First-principles data

Q: What does r2SCAN give for monostrontium ruthenate (SrRuO3) in P63/mmc, #194?
A: The largest atomic magnetic moment is 0.78 μB, the μ_0M_s is 0.00 T, the absolute spin polarisation at the Fermi level is 0.00 % and the energy of the lowest non-ferromagnetic order relative to the ferromagnetic state is -28 meV per magnetic atom.
Experiment gives SrRuO3 (orthorhombic perovskite, Pnma) a saturation magnetisation of 0.201 T (low-temperature value). Experiment gives SrRuO3 (perovskite, Pnma) an ordered moment of 1.4 μB (for Ru, neutron diffraction).

Task: estimate the r2SCAN result for YScV2Ge2 in P4/nmm, #129.
Answer: largest atomic magnetic moment 1.95 μB, μ_0M_s 0.00 T, absolute spin polarisation at the Fermi level 0.00 % and energy of the lowest non-ferromagnetic order relative to the ferromagnetic state -234.4 meV per magnetic atom

Q: What does r2SCAN give for MnZn2As2 in P-3m1, #164?
A: The largest atomic magnetic moment is 4.41 μB, the μ_0M_s is 0.00 T, the absolute spin polarisation at the Fermi level is 0.00 % and the energy of the lowest non-ferromagnetic order relative to the ferromagnetic state is -30.5 meV per magnetic atom.

Q: What does r2SCAN give for MnCoGe in P63mc (remark: the magnetic order is undecided)?
A: The largest atomic magnetic moment is 3.54 μB, the μ_0M_s is 0.00 T, the absolute spin polarisation at the Fermi level is 0.00 % and the energy of the lowest non-ferromagnetic order relative to the ferromagnetic state is -1 meV per magnetic atom.
Experiment gives MnCoGe (Pnma) a net moment of 1.38 μB/atom. Experiment gives MnCoGe (hexagonal Ni2In-type, P63/mmc) an ordered moment of 2.4 μB (for Mn, NMR).

Task: estimate the r2SCAN result for Mn4SiB2 in Cmmm, #65.
Answer: largest atomic magnetic moment 2.90 μB, μ_0M_s 0.00 T, absolute spin polarisation at the Fermi level 0.00 % and energy of the lowest non-ferromagnetic order relative to the ferromagnetic state -11 meV per magnetic atom

Task: estimate the r2SCAN+U result for SrLa2CoO6 in Cmcm, #63.
Answer: largest atomic magnetic moment 2.15 μB, μ_0M_s 0.00 T and energy of the lowest non-ferromagnetic order relative to the ferromagnetic state -2 meV per magnetic atom

Task: estimate the r2SCAN result for Mn4Co3Ge in P-6m2.
Answer: largest atomic magnetic moment 3.94 μB, μ_0M_s 1.28 T, absolute spin polarisation at the Fermi level 15 % and energy of the lowest non-ferromagnetic order relative to the ferromagnetic state -109 meV per magnetic atom

Q: What does r2SCAN+U give for Li3Fe2O5 in Cc, #9?
A: The largest atomic magnetic moment is 3.90 μB, the μ_0M_s is 0.00 T and the energy of the lowest non-ferromagnetic order relative to the ferromagnetic state is -42 meV per magnetic atom.

Q: What does r2SCAN+U+rVV10 give for BiV3O6 in P212121, #19?
A: The largest atomic magnetic moment is 1.53 μB, the μ_0M_s is 0.00 T and the energy of the lowest non-ferromagnetic order relative to the ferromagnetic state is -21 meV per magnetic atom.

Task: estimate the PBEsol result for Ni2Pd6B in Pmmm, #47 (remark: the magnetic order is undecided).
Answer: largest atomic magnetic moment 0.78 μB, μ_0M_s 0.22 T, absolute spin polarisation at the Fermi level 65 % and energy of the lowest non-ferromagnetic order relative to the ferromagnetic state 4 meV per magnetic atom

Task: estimate the r2SCAN+U result for CuZn3Fe8O16 in P-4m2, #115.
Answer: largest atomic magnetic moment 4.00 μB, μ_0M_s 0.00 T and energy of the lowest non-ferromagnetic order relative to the ferromagnetic state -8 meV per magnetic atom

Q: What does r2SCAN give for Tc2Be17 in R-3m, #166?
A: The largest atomic magnetic moment is 0.31 μB, the μ_0M_s is 0.06 T, the absolute spin polarisation at the Fermi level is 29 % and the energy of the lowest non-ferromagnetic order relative to the ferromagnetic state is 7 meV per magnetic atom.